Computed values

According to GGA-PBEsol, a (110)-oriented surface of tetragonal IrCu (P4/mmm, #123) (7.5 Å thick film) has a mean distance to the nearest neighbour of 2.584 Å, a distance between the film's outermost nuclei of 5.586 Å and a shortest distance between two atoms of 2.577 Å.

According to PBE+D3(BJ), a neutral In-on-Ga antisite in rhombohedral InGaO3 (R3c, #161) (40-atom supercell, referenced to the pure elements) (remark: doubtful: it includes the strain energy of another functional's geometry) has a defect formation energy of 0.63 eV.

According to PBE+D3(BJ), a two-dimensional crystal of monoclinic HfSn2S6 (C2/m, #12) (1-layer) has an electron affinity of 5.56 eV.

According to HSE, a neutral C vacancy (site 2 of 6) in trigonal HfSiC2 (P3m1, #156) (supercell size: 36 atoms) has a calculated widest gap near the Fermi level of 1.006 eV and a calculated gap between filled and empty levels of 0.000 eV.

According to r2SCAN+rVV10, a two-dimensional crystal of ScSbSeTe2 has an electron affinity of 4.67 eV.

At the r²SCAN level, the (11-20) surface of NaNCO (R3m) (8.6 Å film) shows an ionization potential of 6.38 eV.

At the DFT-LDA level, trigonal SnBi4Te7 (P-3m1, #164) shows a calculated widest gap near the Fermi level of 0.244 eV and a calculated gap between filled and empty levels of 0.244 eV.

In the lab, Sb2OS2 (P-1) shows a volume of 22.01 Å³/atom (diffraction). According to PBE+D3(BJ), tetragonal Sb2OS2 (antimony oxysulfide) (P4/nmm, #129) has a volume of 19.7 Å³ per atom.

According to r²SCAN, a thin film exposing the (010) face of PdNiGeSi (≈12-Å-thick layer with the outermost Ge substituted by V, indices in the ordered crystal's lattice basis) has a density of states within about 0.2 eV of the Fermi level of 0.470 states/eV per atom, a spin polarisation near the Fermi level of 21.80 % and a largest spin moment on one atom of 2.339 μB.

According to PET-MAD-S 1.6 (machine-learned potential), a (110)-oriented surface of sphalerite-type cadmium telluride (9.3 Å thick film) has a surface energy of 0.28 J/m².

At the GGA-PBE level, a (100)-oriented surface of orthorhombic InGaAlSb3 (Imm2, #44) (11.1 Å thick film) shows a calculated band gap of 0.49 eV.

At the PET-OMat-S (machine-learned potential) level, the (11-20) surface of MnCo (P-6m2) (4.9 Å film) shows a surface energy of 2.83 J/m².

At the DFT-LDA level, a two-dimensional crystal of monoclinic MgZnI4 (P2/m, #10) (N = 2 layers) shows an electron affinity of 4.54 eV.

At the GGA-PBEsol level, the (110) surface of PdNiSi2 (Pmm2) (11.4 Å film) shows a density of states within about 0.2 eV of the Fermi level of 0.243 states/eV per atom.

At the r²SCAN level, a neutral Ta vacancy (site 2 of 2) in monoclinic TiTaNbO6 (C2/m, #12) (36-atom supercell, referenced to the pure elements) (remark: doubtful: it includes the strain energy of another functional's geometry) shows a defect formation energy of 2.61 eV.

According to GGA-PBE, NbW (Cmmm) has a density of states within about 0.2 eV of the Fermi level of 0.663 states/eV per atom and a mean Fermi velocity of 7.110 10⁵ m/s.

At the r²SCAN level, a (110)-oriented surface of cubic YCu (Pm-3m, #221) (9.7 Å thick film) shows a density of states within about 0.2 eV of the Fermi level of 0.792 states/eV per atom.

At the PET-OMat-S (machine-learned potential) level, tetragonal AuInSn2 (P4/mmm, #123) shows a bulk modulus of 54 GPa.

At the GGA-PBEsol level, a (100)-oriented surface of monoclinic HfTa4C5 (tetratantalum hafnium pentacarbide) (C2/m, #12) (4.6 Å thick film) shows a surface energy of 4.15 J/m².

At the GGA-PBEsol level, a neutral Au interstitial in AuSn2Sb2 (P-1) (30-atom cell) shows a largest shift of a host atom of 0.542 Å.

At the DFT-LDA level, a two-dimensional crystal of rhombohedral Ti2N2ClBr (R3m, #160) (1-layer) (remark: doubtful) shows an ionization potential of 5.96 eV.

According to PET-MAD-S 1.6 (machine-learned potential), orthorhombic InB2AlP4 (Amm2, #38) has a bulk modulus of 104 GPa.

According to GGA-PBE, a neutral C vacancy (site 1 of 5) in monoclinic HfTa3WC5 (Cm, #8) (30-atom supercell, referenced to the pure elements) has a defect formation energy of 0.86 eV.

According to HSE06@PBE, a two-dimensional crystal of monoclinic TeSeO6 (C2, #5) (1-layer) has an electron affinity of 6.06 eV.

At the GGA-PBE level, trigonal TaNbN (P3m1, #156) shows a density of states within about 0.4 eV of the Fermi level of 0.419 states/eV per atom.

At the GGA-PBEsol level, a (11-20)-oriented surface of trigonal CdHgSTe (P3m1, #156) (4.5 Å thick film) shows an ionization potential of 5.45 eV.

At the r²SCAN level, rhombohedral Bi3Fe3S8 (R-3m, #166) shows a net moment of 0.93 μB per atom.

According to PBE+D3(BJ), a neutral S vacancy (site 1 of 2) in monoclinic Hf2SSeTe2 (Cm, #8) (24-atom supercell, referenced to the pure elements) has a defect formation energy of 4.60 eV.

In experiments on ZnO (P63mc), the volume is 11.90 Å³/atom (293 K, diffraction). According to GGA-PBE, rocksalt zinc oxide (Fm-3m, #225) has a volume of 10.1 Å³ per atom.

According to GGA-PBEsol, a (110)-oriented surface of cubic AlSb (aluminum antimonide) (F-43m, #216) (19.8 Å thick film) (remark: doubtful: it includes the strain energy of another functional's geometry) has a surface energy of 0.63 J/m².

In experiments on YCl3 (C2/m), a = 6.92, b = 11.94, c = 6.44 Å (diffraction, on the paper's own axes) and the density is 2.67 g/cm³. According to PBE+D3(BJ), YCl3 (C2/m) has a lattice constant a of 6.846 Å, a lattice constant b of 11.81 Å, a density of 2.706 g/cm³, a mean distance to the nearest neighbour of 2.641 Å, a β of the conventional cell of 111.0 ° and a mean spacing of the layers of 5.931 Å.

At the GGA-PBEsol level, C substituting for N (next to 1 Ti and 5 Zr) in Zr2Ti3N5 (I4/mmm) (20% C) shows a density of states within about 0.4 eV of the Fermi level of 0.378 states/eV per atom.